rock-salt scandium monoselenide (Fm-3m, no. 225), -4.5% equibiaxial strain in (111); r2SCAN meta-GGA; lattice constant a 5.412 Å; density 5.229 g/cm³; mean distance to the nearest neighbour 2.706 Å; shortest distance from Sc to its first shell of neighbours 2.706 Å; longest distance from Sc to its first shell of neighbours 2.706 Å; strain normal to the (111) plane 5.498 % [experiment: unstrained ScSe (NaCl type, Fm-3m): a = 5.398 Å (298 K)]
AuMn3N (P-4m2, no. 115); DFT (PBEsol); lattice constant a 3.916 Å; lattice constant c 3.804 Å; density 10.70 g/cm³; mean distance to the nearest neighbour 2.081 Å
manganese diboride (MnB2) (P6/mmm, no. 191); DFT (PBEsol); lattice constant a 2.987 Å; lattice constant c 2.881 Å; density 5.710 g/cm³; mean distance to the nearest neighbour 1.899 Å; shortest distance from Mn to its first shell of neighbours 2.247 Å; longest distance from Mn to its first shell of neighbours 2.247 Å [experiment: a = 3.006, c = 3.038 Å (powder, 300 K, X-ray diffraction), density 5.3 g/cm³]
CuAsO4 (C2/m, no. 12); r2SCAN+D3(BJ); lattice constant a 9.237 Å; lattice constant b 2.719 Å; lattice constant c 5.923 Å; density 5.345 g/cm³; mean distance to the nearest neighbour 1.823 Å; β of the conventional cell 122.3 °
RhCs3F6 (C2/m, no. 12), [010] axis strained uniaxially by -1%; r2SCAN meta-GGA; lattice constant a 11.40 Å; lattice constant b 6.459 Å; lattice constant c 6.941 Å; density 4.810 g/cm³; mean distance to the nearest neighbour 2.280 Å; shortest distance from Rh to its first shell of neighbours 1.993 Å
RhPd3La4 (P-1, no. 2), +1% equibiaxial strain in (001); r2SCAN meta-GGA; lattice constant a 7.532 Å; lattice constant b 7.548 Å; lattice constant c 7.888 Å; density 8.016 g/cm³; mean distance to the nearest neighbour 2.980 Å; shortest distance from La to its first shell of neighbours 2.943 Å
Sn3Ni7 (C2/m, no. 12); DFT (PBEsol); lattice constant a 13.61 Å; lattice constant b 3.763 Å; lattice constant c 5.245 Å; density 9.764 g/cm³; mean distance to the nearest neighbour 2.557 Å; β of the conventional cell 103.9 °
In2Ce2La (Imm2, no. 44), [100] axis strained uniaxially by +0.8%; DFT (PBEsol); lattice constant a 4.706 Å; lattice constant b 7.373 Å; lattice constant c 8.247 Å; density 7.531 g/cm³; mean distance to the nearest neighbour 2.945 Å; shortest distance from La to its first shell of neighbours 3.188 Å
W2CoAg (Pmm2), at 6 GPa; r2SCAN meta-GGA; lattice constant a 2.681 Å; lattice constant b 4.381 Å; lattice constant c 4.854 Å; density 15.57 g/cm³; mean distance to the nearest neighbour 2.666 Å; shortest distance from Ag to its first shell of neighbours 2.659 Å
Mg3Zn3S5Se (P1), +2.4% uniaxial strain along [100]; HSE06 hybrid DFT; lattice constant a 7.020 Å; lattice constant b 6.864 Å; lattice constant c 7.527 Å; density 3.200 g/cm³; mean distance to the nearest neighbour 2.391 Å; shortest distance from Mg to its first shell of neighbours 2.433 Å
C8H4As2 (P21/c); rVV10; lattice constant a 4.611 Å; lattice constant b 9.676 Å; lattice constant c 10.23 Å; density 2.011 g/cm³; mean distance to the nearest neighbour 1.263 Å; β of the conventional cell 115.3 °
Hf3MgN4 (Pm-3m, no. 221); r2SCAN meta-GGA; lattice constant a 4.486 Å; density 11.33 g/cm³; mean distance to the nearest neighbour 2.243 Å
indium niobate (InNbO4) (P2/c, no. 13); HSE06 hybrid DFT; lattice constant a 4.846 Å; lattice constant b 5.793 Å; lattice constant c 5.142 Å; density 6.253 g/cm³; mean distance to the nearest neighbour 1.946 Å; β of the conventional cell 91.11 ° [experiment: a = 4.836, b = 5.771, c = 5.144 Å (powder X-ray diffraction, on the paper's own axes)]
CoFe5MnGe (Pm, no. 6); DFT (PBEsol); lattice constant a 6.884 Å; lattice constant b 3.975 Å; lattice constant c 6.908 Å; density 8.674 g/cm³; mean distance to the nearest neighbour 2.404 Å; β of the conventional cell 109.4 °
ordered CsCuCdSe1.5S0.5 (Cm, no. 8), [100] axis strained uniaxially by +1.5%; HSE06 hybrid DFT; lattice constant a 14.88 Å; lattice constant b 6.764 Å; lattice constant c 6.050 Å; density 4.836 g/cm³; mean distance to the nearest neighbour 2.589 Å; shortest distance from Cd to its first shell of neighbours 2.591 Å
InAgSb (I4mm, no. 107); r2SCAN meta-GGA; lattice constant a 3.212 Å; lattice constant c 13.84 Å; density 8.011 g/cm³; mean distance to the nearest neighbour 3.057 Å